Computed values

According to MS2, MoRu₁₁ (Pmm2) has a cell volume per atom of 13.4 A^3/atom. According to PBEsol, AlIn3N4 (P-43m) has a cell volume per atom of 14.3 A^3/atom. At the PBEsol0 level, AlIn₄NP₄ (R3m) (same cell size and shape as Ga₄AlNP₄) shows a calculated energy band gap of 1.02 eV. At the rev-vdW-DF2 level, ordered Ta₀.₅Nb₀.₅As₀.₅P₀.₅ (Imm2) (+6.75% shear, axes [001] and [010]) shows a ΔE vs. the undeformed cell of 25.32 meV per atom and a shear stress of 7.316 GPa. At the r2SCAN level, Ba₂O₆PbZr (P4/mmm) (+2% [001] uniaxial strain) shows a calculated energy band gap of 0.67 eV. According to MACE-MPA-0 (machine-learned potential), AsCrP₂TaW (Cm) has a min. optical phonon freq. at Γ (imag. as negative) of 79.38 cm-1. At the PBE+D3(BJ) level, PtS₄Ta (P2/m) (same cell size and shape as VPtS₄) shows an average DOS within approximately ±0.2 eV of the Fermi level of 0.575 states/eV per atom. At the WC level, a 2D form of lead(II) selenite (PbSeO₃) shows a CBM depth below vacuum of 2.27 eV. According to PBEsol, Y2Sc2BN5 (I4/mmm) (remark: doubtful: it includes the strain energy of another functional's geometry) has a formation energy from the elements of -1.32 eV atom⁻¹. At the PET-OMAD-S (machine-learned potential) level, CNTaV (P31m) shows a min. optical phonon freq. at Γ (imag. as negative) of 160.9 cm-1. At the PBE level, HfNbO₈Zr₂ (Pmm2) (remark: doubtful: it includes the strain energy of another functional's geometry) shows a formation energy from the elements of -3.30 eV atom⁻¹. According to MACE-MPA-0 (machine-learned potential), Cd₅MnSe₂Te₄ (Cm) has a min. optical phonon freq. at Γ (imag. as negative) of 32.75 cm-1. At the r2SCAN level, diamond-cubic Ge (Fd-3m) shows a crystal density of 5.279 g cm⁻³, an average nearest-neighbor distance of 2.457 Å, a unit-cell parameter a of 5.675 Å and a mean distance between the germanium site and the 4 closest atoms of 2.457 Å. As measured, it has a density of 5.33 g/cm³ (300 K) and a = 5.66 Å (diamond). At the PBE level, gamma′-Co₃Nb shows an incompressibility of 242 GPa. According to PBEsol, Al₂CoIr (P2₁) has an average DOS within approximately ±0.2 eV of the Fermi level of 0.625 states/eV per atom. At the PBEsol level, Pt2Co3Ge2Si3 (P3m1) shows a magnetization M of 0.17 μB/atom. According to SevenNet-l3i5 (machine-learned potential), CrMoN₂ (P3̄m1) (P3̄m1 configuration, 25% heteroatomic pairs) (remark: doubtful: the cells may differ in a second way, such as a distortion that only some of them made, so their differences needn't come from the stated change) has a ΔE relative to the Cc configuration of 30.42 meV per atom. According to r2SCAN, Ge₂NbO₆Zr (Amm2) has an average DOS within approximately ±0.2 eV of the Fermi level of 0.344 states/eV per atom. At the rev-vdW-DF2 level, PtZnO2 (P4/nmm) (-2.25% biaxial strain in the (001) plane, other dimensions held) shows a ΔE vs. the undeformed cell of 22.32 meV per atom and a half-trace of the in-plane stress tensor (compression negative) of -13.12 GPa. At the PBEsol level, Cs2CdSeSO6 (R3m) (at 1.5 GPa) shows an electron band mass of 0.64 m0. According to PBEsol, chromium orthovanadate-III (+2.4% biaxial strain in (010), no Poisson relaxation) (remark: not the ground state) has an average nearest-neighbor distance of 1.759 Å, a shortest O–neighbor distance in the first coordination shell of 1.665 Å and a longest O bond length in the first coordination shell of 2.019 Å. At the TPSS level, a 2D form of ordered AsSeBr₀.₂₅Cl₀.₂₅I₀.₅ (remark: doubtful: the k-points may have missed a band edge, or a crossing of bands) shows an electron band mass of 0.44 m0. According to PBE, Mo₂Ta (Fmmm) ((001) plane strained biaxially by -0.75%) has a unit-cell parameter a of 3.180 Å, a unit-cell parameter b of 4.562 Å, a c-axis lattice parameter of 13.56 Å, a crystal density of 12.59 g cm⁻³, an average nearest-neighbor distance of 2.729 Å and a shortest Mo–neighbor distance in the first coordination shell of 2.703 Å. According to PBE, infinite-layer FeO₂Sr (P4/mmm) (nonmagnetic calculation) has an average DOS within approximately ±0.4 eV of the Fermi level of 1.107 states/eV per atom. According to LAK, HfNb3O8 (Pmmm) (+1.6% biaxial strain in the (001) plane) has an average DOS within approximately ±0.4 eV of the Fermi level of 0.443 states/eV per atom. At the WC level, a 2D form of SSeW (+3% in-plane biaxial strain) (remark: doubtful) shows an ionisation energy of 5.02 eV. According to MACE-MPA-0 (machine-learned potential), FeNi (P4/mmm) (same cell size and shape as FePd) (remark: without LO-TO splitting) has a highest phonon wavenumber at q = 0 (without LO–TO splitting) of 151 cm-1. According to PBE, Mn₆Ni₅Pt (P2/m) (-3.6% biaxial strain in (010), no Poisson relaxation) has an average DOS within approximately ±0.4 eV of the Fermi level of 0.767 states/eV per atom, a spin polarisation in the vicinity of the Fermi level of -33.67 %, a largest on-site spin moment of 3.504 Bohr magnetons, a ΔE vs. the undeformed cell of 36.42 meV per atom and a half-trace of the in-plane stress tensor (compression negative) of -13.30 GPa. According to PBE0@PBE, zirconium oxide (ZrO₂) (Pca2₁) has a calculated lowest direct band-gap energy E_dir of 6.784 eV. Experimentally, ZrO2 (monoclinic, P21/c) has a smallest direct gap of 5.3 eV (electron energy loss spectroscopy). According to PBEsol, FeMnTe₂ (P3̄m1) (+1% biaxial strain in (0001), no Poisson relaxation) has an average nearest-neighbor distance of 2.627 Å, a shortest Mn–neighbor distance in the first coordination shell of 2.606 Å and a longest Mn bond length in the first coordination shell of 2.773 Å. According to PBE, chalcopyrite copper gallium ditelluride (+1.5% [001] uniaxial strain, lateral dimensions fixed) has a ΔE vs. the undeformed cell of 1.286 meV per atom and a uniaxial stress (tension positive) of 1.019 GPa. At the HSE06 level, CdSnTe₂ (P6̄m2) shows a calculated energy band gap of 0.00 eV.